- Ga3InBa in I-4m2, +3% equibiaxial strain in (001), other strain components zero: r²SCAN-L density of electronic states g(E) within roughly 0.2 eV on either side of the Fermi level 0.296 states/eV per atom, strain energy 11.44 meV per atom, average in-plane normal stress (+ tensile, − compressive) 2.694 GPa
- SnInAgS4 in I-4: LDA compression modulus 37 GPa
- LuHI in R-3m: r²SCAN+D3(BJ) (remark: doubtful: the average over energy may be far from the value at the Fermi level itself, and can even change the other way) density of electronic states g(E) within roughly 0.2 eV on either side of the Fermi level 0.201 states/eV per atom
- chalcopyrite GaCuTe2, +1.5% uniaxial strain parallel to [001]: HSE lowest ω_opt(Γ) (< 0 if imaginary) 58.18 1/cm
- Y2TeSe3 in P-4m2: PET-MAD-S 1.6 (machine-learned potential) highest Γ-point phonon frequency of the simulation cell 192.9 1/cm, ΔH_mix relative to YTe2 (P4/nmm) and YSe2 (P4/nmm) 7.619 meV per atom
- BaAu3Si in R3m: GGA-PBEsol lowest ω_opt(Γ) (< 0 if imaginary) 29.94 1/cm
- tetragonal zircon VBiO4 in I41/amd: r²SCAN (remark: doubtful: two programs disagree under PBEsol) low-frequency dielectric constant 50.9; vs experiment: VBiO4 (monoclinic scheelite): static permittivity 68 (ceramic, at microwave frequency)
- B2 ZnSc in Pm-3m: HSE density of electronic states g(E) within roughly 0.4 eV on either side of the Fermi level 0.586 states/eV per atom, highest Γ-point phonon frequency of the simulation cell 219.5 1/cm
- Ni3Ba2S5 in Cmmm: MACE-MPA-0 (machine-learned potential) volume 23.1 Å³ per atom
- SbBN2 in P-4m2: LDA (remark: doubtful: it relaxed to a cell whose proportions differ from the given one's by over 8%) density of electronic states g(E) within roughly 0.2 eV on either side of the Fermi level 0.508 states/eV per atom, avg. Fermi velocity v_F 4.159 10⁵ m/s
- InYGe2O7 in C2, (001) plane strained biaxially by -1%: r²SCAN lattice parameter a 6.810 Å, b-axis length 8.841 Å, c 4.949 Å, ρ 5.234 g/cc, mean nearest-neighbour (NN) spacing 1.824 Å, minimum distance from O to its nearest neighbors 1.740 Å
- In2S in Cmcm, (001) plane strained biaxially by -4.5%: PET-OMat-S (machine-learned potential) lowest ω_opt(Γ) (< 0 if imaginary) -42.03 1/cm
- PtCuRh4Sc2B2 in I4/mmm: GGA-PBEsol compression modulus 204 GPa
- PdCaF6 in Fm-3m, (111) plane strained biaxially by +2%: LDA volume 17.0 Å³ per atom; vs experiment: unstrained PdCaF6 (R-3): volume 14.18 Å³/atom (diffraction)
- AlGaPBi in Cc: GGA-PBEsol volume 25.3 Å³ per atom
- BiFe2SbO8 in Immm: GGA-PBEsol volume 11.1 Å³ per atom
- RbIBrCl in R3m: LDA (remark: doubtful: it includes the strain energy of another functional's geometry) ΔH_mix relative to RbIBr2 (R-3m) and RbICl2 (R-3m) 4.951 meV per atom
- YGaCO in R-3m, on the lattice of YAlCO: r²SCAN (remark: without LO-TO splitting) highest-frequency Γ mode without LO–TO splitting 690 1/cm
- MnSr2O3 in Immm, +1% uniaxial strain parallel to [010]: rigid-ion Morse (force field) (remark: doubtful: it relaxed to a cell whose proportions differ from the given one's by over 8%) volume 15.7 Å³ per atom
- GaAl3Pt4 in Im-3m: HSE density of electronic states g(E) within roughly 0.4 eV on either side of the Fermi level 0.274 states/eV per atom, highest Γ-point phonon frequency of the simulation cell 267.0 1/cm
- NbLaBa2O6 in R-3, (0001) plane strained biaxially by +1.6%: HSE calculated minimum direct energy gap 4.652 eV
- Al4GaRhSc in P4/mmm: HSEsol+SOC density of electronic states g(E) within roughly 0.2 eV on either side of the Fermi level 0.222 states/eV per atom
- Zn3PbSe2Te2 in Cm: r²SCAN hole conductivity effective mass (directional harmonic mean) 0.514 m_e
- NbGeAs in I4mm: r²SCAN calculated energy band gap 0.00 eV
- NiCdC2O6 in R-3: r²SCAN lowest ω_opt(Γ) (< 0 if imaginary) 139.2 1/cm
- Pd2YLaMg2Si4 in C222: r²SCAN enthalpy of formation -0.78 eV/atom
- pyrite-type GeN2: r²SCAN (remark: without LO-TO splitting) highest-frequency Γ mode without LO–TO splitting 984 1/cm
- Pd2PtSi2 in P4/mbm: MACE-MPA-0 (machine-learned potential) compression modulus 169 GPa
- Zn2Mg3S4Te in P1: SevenNet-l3i5 (machine-learned potential) compression modulus 54 GPa
- SiGe3O8 in P-4, (001) plane strained biaxially by -2.4%: rigid-ion Morse (force field) (remark: without LO-TO splitting) highest-frequency Γ mode without LO–TO splitting 1118 1/cm
- Al2MgSe4 in I-42m, (001) plane strained biaxially by +3%: GW (G₀W₀@r²SCAN) calculated energy band gap 3.61 eV
- D019 SnFe3 in P63/mmc: PBEsol+DMFT calculated energy band gap 0.00 eV